Calculated properties

vdW-DF-cx predicts that TiPdAu (space group No. 107) (remark: without LO-TO splitting) has a top optical phonon of 224 cm-1. DFT (PBEsol) gives CaNiAlSi2 (space group No. 119) (remark: without LO-TO splitting) a top optical phonon of 436 cm-1. DFT (r2SCAN) predicts that Y2In2S (space group No. 166) ((0001)-plane biaxial strain: +2%, cell clamped out of plane) (remark: without LO-TO splitting) has a top optical phonon of 299 cm-1. PET-OMat-S (machine-learned potential) predicts that Zr2Mo2C3 (space group No. 166) (remark: without LO-TO splitting) has a top optical phonon of 642 cm-1. DFT (r2SCAN) gives TiNH (space group No. 216) ([001], [110] shear strain component = +3%) (remark: without LO-TO splitting) a top optical phonon of 1223 cm-1. DFT (r2SCAN) gives GaAl5N6 (space group No. 156) (remark: without LO-TO splitting) a top optical phonon of 880 cm-1. DFT (PBEsol) predicts that BeZn2SeTeS (space group No. 8) (remark: without LO-TO splitting) has a top optical phonon of 528 cm-1. SG4 gives Ti2W3 (space group R-3m) (+3% biaxial strain in the (0001) plane) (remark: without LO-TO splitting) a top optical phonon of 268 cm-1. PET-OMAD-S (machine-learned potential) predicts that YAu2Si2 (space group No. 139) (keeping the YFe2Si2 lattice) (remark: without LO-TO splitting) has a top optical phonon of 732 cm-1. DFT (r2SCAN) predicts that ScTlS2 (space group No. 166) (remark: without LO-TO splitting) has a top optical phonon of 313 cm-1. DFT (LDA) predicts that LiAuH2 (space group No. 166) (-3% [11-20] uniaxial strain, lateral dimensions fixed) (remark: without LO-TO splitting) has a top optical phonon of 2009 cm-1. DFT (r2SCAN) predicts that Cd2HgZnTe4 (space group Cm) (remark: without LO-TO splitting) has a top optical phonon of 170 cm-1. hybrid DFT (HSE06) gives ZrN (space group No. 189) ((0001)-plane biaxial strain: +2.4%, cell clamped out of plane) (remark: without LO-TO splitting) a top optical phonon of 650 cm-1. DFT (r2SCAN) predicts that AgAlO2 (space group P63/mmc) (-0.75% biaxial strain in the (11-20) plane) (remark: without LO-TO splitting) has a top optical phonon of 818 cm-1. In the lab, unstrained AgAlO2 (3-layer polytype, R-3m) shows a highest zone-centre phonon of 711 cm⁻¹ (powder, Raman). DFT (LDA) gives B19 TiPd (space group Pmma) (remark: without LO-TO splitting) a top optical phonon of 254 cm-1. hybrid DFT (HSE06) predicts that MgAg2SiSe4 (space group No. 31) (remark: without LO-TO splitting) has a top optical phonon of 437 cm-1. PET-OMAD-S (machine-learned potential) predicts that Ag3BiTe4 (space group C2/m) (remark: without LO-TO splitting) has a top optical phonon of 147 cm-1. PET-OMAD-S (machine-learned potential) gives ordered Ge0.2Si0.8 (space group No. 119) (under 1 GPa pressure) (remark: without LO-TO splitting) a top optical phonon of 495 cm-1. r2SCAN+rVV10 predicts that Ge2TiNbO6 (space group No. 146) (remark: without LO-TO splitting) has a top optical phonon of 687 cm-1. DFT (r2SCAN) gives NaGaO2 (space group No. 166) (+1% isotropic strain within the (0001) plane) (remark: without LO-TO splitting) a top optical phonon of 570 cm-1. PET-OMat-S (machine-learned potential) gives MgIrGa (space group No. 107) (remark: without LO-TO splitting) a top optical phonon of 304 cm-1. DFT (PBEsol) gives Ba2Cu3AgO4 (space group No. 12) (uniaxially strained by -1% along [010]) (remark: without LO-TO splitting) a top optical phonon of 619 cm-1. BEEF-vdW predicts that B8 AlAs (uniaxially strained by +2% along [0001]) (remark: without LO-TO splitting) has a top optical phonon of 353 cm-1. Measurements on unstrained AlAs (zinc blende, F-43m) find a highest zone-centre phonon of 363 cm⁻¹ (Raman). hybrid DFT (HSE06) predicts that MgYScAl (space group No. 216) (remark: without LO-TO splitting) has a top optical phonon of 260 cm-1. DFT (r2SCAN) predicts that In2SnTeO8 (space group No. 65) (remark: without LO-TO splitting) has a top optical phonon of 760 cm-1. DFT (PBEsol) gives Ta2W4Mo (space group No. 166) (uniaxially strained by +1.6% along [0001]) (remark: without LO-TO splitting) a top optical phonon of 238 cm-1. MACE-MPA-0 (machine-learned potential) gives Cu2GeS3 (space group No. 44) (uniaxially strained by -2.25% along [010]) (remark: without LO-TO splitting) a top optical phonon of 363 cm-1. PET-OMAD-S (machine-learned potential) gives Sc3TaN4 (space group No. 65) (remark: without LO-TO splitting) a top optical phonon of 621 cm-1. DFT (PBEsol) gives RbAuC2 (space group No. 123) (uniaxially strained by -1.5% along [001]) (remark: without LO-TO splitting) a top optical phonon of 2039 cm-1. Experimentally, unstrained RbAuC2 (P4/mmm) has a highest zone-centre phonon of 1991 cm⁻¹ (powder, Raman). DFT (r2SCAN) predicts that HfAgGa2 (space group No. 123) (remark: without LO-TO splitting) has a top optical phonon of 200 cm-1. PET-MAD-S 1.6 (machine-learned potential) predicts that rhombohedral BaBiO3 (space group R-3) (+1.5% biaxial strain in the (11-20) plane) (remark: doubtful: the cells may differ in a second way, such as a distortion that only some of them made, so their differences needn't come from the stated change; without LO-TO splitting) has a top optical phonon of 527 cm-1. Experiment gives unstrained BaBiO3 (monoclinic distorted perovskite, C2/m) a highest zone-centre phonon of 570 cm⁻¹ (Raman scattering). DFT (PBEsol) gives SnHf3O8 (space group Immm) (remark: without LO-TO splitting) a top optical phonon of 775 cm-1.